Calculated properties

crystal; symmetry; system; lab value; functional; remark; result
BaSi2 (barium silicide); P6/mmm, hexagonal; (11-20) slab, 6.2 Å slab; -; SevenNet-0 (machine-learned potential); -; surface energy per unit area 0.37 J/m²
SnGeTe2; Cm, monoclinic; Al on the Sn site (Al_Sn), 1 of 9 replaced; -; r2SCAN meta-GGA; doubtful: the cells may differ in a second way, such as a distortion that only some of them made, so their differences needn't come from the stated change; substitution energy E_sub 0.40 eV
HfNbNO3; P2_1, monoclinic; (100) slab, 5.0 Å slab; -; DFT (PBEsol); -; calculated minimum direct band gap 2.495 eV
Cu2InAl3; Fmm2, orthorhombic; (110) slab, 6.5 Å slab; -; DFT (PBE); -; surface energy per unit area 0.85 J/m²
tolbachite (copper dichloride); C2/m, monoclinic; -; volume = 21.92 Å³/atom (diffraction); PBE+D3(BJ); -; mean atomic volume 21.7 Å³/atom
Ni2InBi; Pmn2_1, orthorhombic; -; -; DFT (PBEsol); -; mean atomic volume 16.9 Å³/atom
ScGaN2; P3m1, trigonal; (11-20) slab, 8.4 Å slab; -; HSE06 hybrid DFT; -; calculated minimum direct band gap 2.856 eV
A15 Mo3Ge; -; Ga on the Ge site (Ga_Ge), with 25% gallium; -; SCAN; -; density of states N(E) averaged over approximately EF ± 0.4 eV 0.479 states/eV per atom
CoCuAl2; P4/mmm; (110) surface, 6.1 Å film; -; DFT (PBEsol); -; "density of states N(E) averaged over approximately EF ± 0.2 eV 0.566 states/eV per atom; spin polarization near EF -8.44 %; max. atomic spin moment ms 0.234 μ_B"
WMoS4; -; 2D slab, biaxial strain ε∥ = +1%; -; rSCAN; -; conduction band minimum below the vacuum level 4.33 eV
Ga5ScN6; R3; -; -; r2SCAN meta-GGA; -; "cell length a 5.621 angstrom; lattice parameter c 15.58 angstrom"
matlockite-type PbFBr; -; 2D slab, N = 2 layers; -; vdW-DF; -; calculated band gap 2.78 eV